Simulation summary

With r²SCAN+U, we obtain for K2NiO2 (Immm) a volume per atom of 15 A^3/atom. Measurements on K2NiO2 (I4/mmm) find a volume of 20.06 Å³/atom (diffraction). With Boltzmann equation in r²SCAN, we obtain for Mg2GeO4 (Fd-3m) (temperature: 300) a directionally averaged lattice contribution to the thermal conductivity at 300 K (DFT, r2SCAN) of 34.5 W/(m K), a 300 K lattice thermal conductivity (LTC) in the lowest-κ direction from r2SCAN Boltzmann transport calculations of 34.52 W/(m K), a r2SCAN Boltzmann-transport lattice thermal conductivity anisotropy (highest/lowest direction) at 300 K of 1.00, a ⟨Γ/ω⟩ (phonon BTE, r2SCAN, 300 K) of 0.76 % and a ratio of coherence conductivity κ_c to total lattice thermal conductivity κ_L at 300 K (BTE with the r2SCAN functional) of 1.97 %. Calculations on YbIr4Ge2P10 (C2/m) with r2SCAN yield a net spin moment of 0.0 μ_B/atom. Calculations on HfRhSi (P-62m) (spin-orbit: if heavy) with Eliashberg theory (on r²SCAN's linear response, with PBEsol's spin-orbit correction) yield a clean-limit coherence length (r2SCAN, with any SOC correction) of 206 nm, a r2SCAN Fermi-surface spread of the superconducting gap Δ_k, including any spin-orbit correction of 67 % and a λ_ep⟨(ħω)²⟩ in r²SCAN, including any correction for spin–orbit coupling of 224 meV². Calculations on Zn2Te3I4 (P-3m1) with r²SCAN+D4 yield a ρ_calc of 5.63 g/cc and a formation energy with respect to competing phases of 116 meV/atom. Calculations on CoMnSe2 (I-42d) with HSEsol yield a theoretical band gap of 2.2 eV. With AMSET without the carriers' screening of phonons (r²SCAN's bands fitted to HSE06's, with spin-orbit coupling), we obtain for ullmannite-type BiIrTe (temperature: 600, bands: hse06, carriers: holes, doping: 19) an AMSET-calculated hole mobility μ_h at 600 K of 129 cm2/V·s, a second-best-axis μ_p at 600 K computed with AMSET of 129 cm2/V·s, a POP share of the total hole scattering rate at 600 K (pure crystal) of 88 %, an intrinsic hole–polar-phonon scattering rate at 600 K of 32.3 per ps, a hole drift mobility μ computed using AMSET at a carrier density of 10¹⁹ cm⁻³ and 600 K of 110 cm2/V·s and an electrical conductivity σ computed with AMSET for 10¹⁹ cm⁻³ hole doping at 600 K of 176 S/cm. With r2SCAN, we obtain for RbAg3Au2 (Cmcm) a formation energy per atom of -0.1 eV/atom. Calculations on LiGaGe2N4 (I-4) with HSE06 yield a theoretical band gap of 3.8 eV. With r2SCAN, we obtain for LaYGa2O6 (R3) a bulk modulus of 169 GPa. Calculations on Mg2ZnN2 (I4/mmm) with r²SCANh (remark: without LO-TO splitting) yield an ω_max(Γ) of 751 cm⁻¹. Calculations on Cu4TiTeSe3 (R3m) (temperature: 300, bands: hse06, carriers: electrons, doping: 19) with phonons at Γ and the response to a field (r²SCAN) yield a static dielectric constant used in AMSET of 11.1 and an effective polar-mode energy E_po of 24 meV. Calculations on Na2Li2NbO4 (P2/c) with r2SCAN yield a formation energy per atom of -2.2 eV/atom. Calculations on CoGe2 (Fm-3m) with PBEsol yield a volume per atom of 15 A^3/atom. Calculations on Y5RhAu9 (Cm) with PBEsol yield an intrinsic (phonon-limited) resistivity along the easy transport direction at 300 K of 20.87 micro-ohm cm, a resistivity anisotropy ρ_max/ρ_min of 1.41, a resistivity due to phonon scattering at 77 K, calculated with Ziman's formula of 5.22 micro-ohm cm, a phonon-limited (1/ρ)(dρ/dT) at T = 300 K of 0.344 % per K, an electron mean free time in the Drude model at 300 K of 17.0 fs and a plasma frequency (PBEsol) of 3.40 eV. Calculations on AlAsO4 (Cmmm) (wavelength: 589) with HSE06 with independent particles yield a linear absorption coefficient at a wavelength of 589 nm from HSE06 hybrid-functional bands of 0 per μm, an electronic contribution to the relative permittivity from HSE06 bands at the independent-particle level of 3.42 and an Abbe value based on the HSE06 electronic structure of 54.1. Calculations on Ti4CP3 (P-3m1) (spin-orbit: if heavy) with r²SCAN with the coupling to phonons yield a Sommerfeld constant from r2SCAN with any spin-orbit coupling correction included of 10.72 mJ/(mol K²). With r2SCAN, we obtain for Ta3N2 (R-3c) a volume per atom of 12 A^3/atom. Calculations on pyrite-type MgTe2 (Pa-3) (carriers: holes, per-atom: 0.1) with r2SCAN yield a r2SCAN-calculated critical temperature for superconductivity at a hole doping level of 0.1 per atom of 0.0 K, an anisotropic T_c at a doping of 0.1 holes per atom (r2SCAN) of 0.0 K, a r2SCAN electron-phonon coupling constant λ at a doping of 0.1 holes per atom of 0.24 and a logarithmic average phonon frequency ω_log at 0.1 holes per atom in r2SCAN of 11.8 meV. With HSE06, we obtain for Ta2O3Cl3 (Cmmm) a formation energy per atom of -2.2 eV/atom. With an optimally tuned hybrid with spin-orbit coupling, we obtain for RbSi3As3 (Pmn21) a theoretical band gap of 1.7 eV. Calculations on Cs3NdSb2O6 (P-3m1) with a model fitted to full electron-phonon transport (PBEsol, on bands fitted to HSE06's) yield a peak directionally averaged thermoelectric power factor for electrons, predicted by a model fit to full matrix elements of 3.5 μW/(cm K²). With r2SCAN, we obtain for Hf2CN (P4/mmm) an electrical resistivity due to phonon scattering at 300 K in the direction of highest conductivity, calculated with r²SCAN of 11.00 micro-ohm cm, a resistivity anisotropy ρ_max/ρ_min (r2SCAN) of 1.17, a phonon-limited resistivity at 77 K from the Ziman formula (r2SCAN) of 1.29 micro-ohm cm, a r2SCAN relative temperature coefficient of the electron-phonon resistivity, d(ln ρ)/dT, at 300 K of 0.451 % per K, a Drude mean free time of electrons at 300 K from the r2SCAN functional of 9.2 fs and a Drude plasma frequency calculated with r2SCAN of 6.59 eV. Calculations on AgBSe2 (Pna21) (temperature: 900, bands: hse06, carriers: electrons, doping: 19) with AMSET without the carriers' screening of phonons (r²SCAN's bands fitted to HSE06's, with spin-orbit coupling) yield an electron POP scattering rate at 900 K (undoped crystal) of 129.5 per ps and a Seebeck coefficient calculated with AMSET at 900 K and an electron concentration of 10¹⁹ cm⁻³ of -394 μV K⁻¹.